formula & space group & case & functional & average volume per atom [A^3/atom] & experiment \\
\hline
CuScSe2 & P-3m1 & - & vdW-DF3-opt2 & 19.0 & - \\
CsPZn & P6_3/mmc & - & DFT-r2SCAN & 28.3 & - \\
Al4InN5 & I-4m2 & - & r2SCAN+D3(BJ) & 11.2 & - \\
Al2Cs2SSb2 & C2/m & - & DFT-r2SCAN & 34.3 & - \\
hexagonal trinickel nitride & - & - & DFT-HSE06 & 9.6 & - \\
S8TaV2W & Pmm2 & +0.8% isotropic strain within the (010) plane & HSE06+D3(BJ) & 17.3 & - \\
Ge2TaV2W & P4mm & - & SCAN & 14.6 & - \\
Al3Fe2Mn & P4/mmm & - & DFT-PBEsol & 11.8 & - \\
PtSSe & P3m1 & at 4 GPa & BEEF-vdW & 19.1 & - \\
Co2GaHf & Fm-3m & - & DFT-r2SCAN & 13.4 & - \\
LaMnGe & P4/nmm & - & SevenNet-0 (machine-learned potential) & 21.8 & - \\
ZnNbPt2 & P4/mmm & - & PET-OMAD-S (machine-learned potential) & 14.9 & - \\
Hg3S2Te & Imm2 & - & Stillinger-Weber (force field) & 27.6 & - \\
Fe3PdB2 & Fmm2 & - & PET-OMat-S (machine-learned potential) & 9.9 & - \\
HfZn2Si & P4/mmm & - & AM05 & 15.1 & - \\
AlTi5 & Cmmm & - & DFT-PBEsol & 16.3 & - \\
ScIn2AlN4 & R-3m & - & PET-OMAD-S (machine-learned potential) & 11.1 & - \\
Co3Fe2Mn & P4/mmm & - & HSE03 & 12.0 & - \\
KAgCdS2 & P2/c & - & DFT (LDA) & 24.0 & - \\
AcAgOSe & P4/nmm & - & vdW-DF-cx & 20.5 & - \\
B2Ga2InSb5 & R3m & under 1.5 GPa pressure & DFT-HSE06 & 24.8 & - \\
GaIn3As4 & P2/m & - & DFT-PBEsol & 21.9 & - \\
CRuVW & P-6m2 & - & DFT-HSE06 & 11.9 & - \\
PtIn2 & Fm-3m & +0.75% uniaxial strain along [110] & SCAN+rVV10 & 21.2 & unstrained PtIn2 (Fm-3m): volume 21.37 Å³/atom (diffraction) \\